Computed values

Crystal & Symmetry & lab value & Theory & Remark & Calculated band gap E$_g$ [eV] \\
\hline
LuCuZnAsP & P3m1 & - & r²SCAN & - & 0.22 \\
CaV$_4$O$_{11}$ & Cmcm & - & HSE & - & 3.78 \\
Ag$_2$In$_2$Mo$_9$Se$_{11}$ & C2/c & - & HSE & - & 1.36 \\
Mn$_5$Sc$_2$S$_8$ & I4/mmm & - & HSE & - & 0.80 \\
ThAlGa$_{3}$CaN$_{6}$ & P1 & - & an optimally tuned hybrid with spin-orbit coupling & - & 3.70 \\
Li$_3$Y$_4$MgSn$_4$Bi$_4$ & P$\bar{4}$m2 & - & r²SCAN+rVV10 & - & 0.00 \\
KNaLiAs & P-3m1 & - & HSE & - & 0.97 \\
Li4Pd3Pt & P-6m2 & - & r²SCAN & - & 0.00 \\
Li$_3$CaPt$_2$SnBi & P$\bar{4}$m2 & - & r²SCAN & - & 0.00 \\
clinopyroxene-type LiVO$_3$ & - & band gap = 3.1 eV (powder, 295 K, diffuse reflectance) & HSE & - & 4.64 \\
FePd$_4$ & I4/m & - & r²SCAN & - & 0.00 \\
SrPbHg$_6$Ti$_8$O$_{24}$ & R$\bar{3}$ & - & DD-r²SCANH with spin-orbit coupling & - & 3.55 \\
ScSnS$_3$ & R$\bar{3}$ & - & r²SCAN+rVV10 & - & 0.72 \\
PbSn$_3$O$_8$ & P2/m & - & r²SCAN+rVV10 & - & 0.91 \\
PbHf3O8 & Immm & - & HSE & - & 3.10 \\
LaTaO$_4$ & Pbca & - & HSE & - & 4.76 \\
Lu$_8$Zr$_5$O$_{22}$ & Amm2 & - & r²SCAN0 & - & 6.54 \\
CaMgTe$_2$ & R$\bar{3}$m & - & G0W0 with spin-orbit coupling & - & 3.02 \\
NdTiTaO$_6$ & C2 & - & an optimally tuned hybrid & 4f levels left out & 5.67 \\
BeSnTe$_2$ & I$\bar{4}$2d & - & HSE06+D3 & - & 0.23 \\
Sc$_3$TaO$_7$ & C2/m & - & r²SCAN & - & 3.65 \\
PdPt3S4 & P42/m & - & r²SCAN & - & 0.47 \\
TeSe$_2$ & C2 & - & HSE & - & 1.17 \\
Mo3Te3I & R-3 & band gap = 0 eV (a metal, no gap) & r²SCAN & - & 0.00 \\
Cs$_3$Ag$_2$ & C2/m & - & GGA-PBEsol & - & 0.00 \\
KZnGa$_3$P$_4$ & R3m & - & G0W0 with spin-orbit coupling & - & 1.27 \\
LiCa$_4$Ni$_3$H$_{12}$ & Im$\bar{3}$m & - & r²SCAN & - & 0.00 \\
Mo$_6$O$_3$Br$_8$ & Pm$\bar{3}$m & - & r²SCAN & - & 0.00 \\
Li$_3$Ni$_3$TaO$_7$ & R3 & - & r²SCAN+U & - & 3.76 \\
wurtzite ZnS & P6$_3$mc & band gap = 3.91 eV (2H, 2 K, gap at Gamma) & HSE & - & 3.35 \\
Ca$_6$CBi$_2$ & P$\bar{3}$m1 & - & r²SCAN & - & 0.00 \\
K2Li2SrBi2 & R-3m & - & HSE06+D3 & - & 1.04 \\